Bi₃TiZr₄ (Cmcm) by GGA-PBE → volume per atom 23.4 Å3/atom
Bi₂PdK₂ (Cmcm) by r²SCAN → volume per atom 37.1 Å3/atom
NbLi₂KO₄ (Ama2) by r²SCAN → volume per atom 14.2 Å3/atom
ordered Cs₃Br₀.₅Cl₀.₅ (Fm3̄m) by r2SCAN+rVV10 → volume per atom 87.2 Å3/atom
Sr2GaPaO6 (P21/c) by r²SCAN → volume per atom 13.8 Å3/atom
ordered Cd₀.₅Zn₀.₅S (P4̄m2) by r2SCAN+rVV10 → volume per atom 22.0 Å3/atom
VCuO₂ (R3̄m) by r²SCAN → volume per atom 11.0 Å3/atom
Cu₇Cs₃Se₆ (Cm), no spin by r2SCAN+rVV10 → volume per atom 23.1 Å3/atom
PbMgTe₂O₆ (P3̄m1) by r²SCAN → volume per atom 19.1 Å3/atom
fluorite-type MgF2 (Fm-3m) by r2SCAN0 → volume per atom 9.7 Å3/atom [experiment: MgF2 (P42/mnm): volume = 10.73 Å³/atom (diffraction)]
InLa₃ (Pmmn) by r²SCAN → volume per atom 32.6 Å3/atom [experiment: InLa3 (Pm-3m): volume = 32.88 Å³/atom (diffraction)]
KRh2SiP (Pnma) by r2SCAN+rVV10 → volume per atom 20.1 Å3/atom
Al₂Ni₃Y (P6/mmm) by r²SCAN → volume per atom 14.7 Å3/atom
Cs2NiAs2 (Immm) by r²SCAN → volume per atom 32.2 Å3/atom
Ni₂CeP₂ (I4/mmm) by r²SCAN → volume per atom 14.7 Å3/atom
Na₂KSb (Fm3̄m) by r2SCAN+rVV10 → volume per atom 28.2 Å3/atom
YPd2As2 (I4/mmm) by r²SCAN → volume per atom 18.5 Å3/atom
BaZnGe (P63/mmc) by GGA-PBE → volume per atom 28.2 Å3/atom [experiment: volume = 27.68 Å³/atom (diffraction)]
Cd₂TlCsBr₆ (Fm3̄m) by HSEsol → volume per atom 32.1 Å3/atom
TiNbCSe (Pnma) by GGA-PBE → volume per atom 14.2 Å3/atom
BiPbO₂Cl (Cmcm) by HSE → volume per atom 19.9 Å3/atom [experiment: volume = 19.49 Å³/atom (diffraction)]
MnVSi₄ (P4/mmm), no spin by GGA-PBE → volume per atom 12.2 Å3/atom
LaNaCs₂Sb₂ (Ibam) by r²SCAN → volume per atom 45.2 Å3/atom
Zr₅Ge₃B (P6₃/mcm) by r²SCAN → volume per atom 18.0 Å3/atom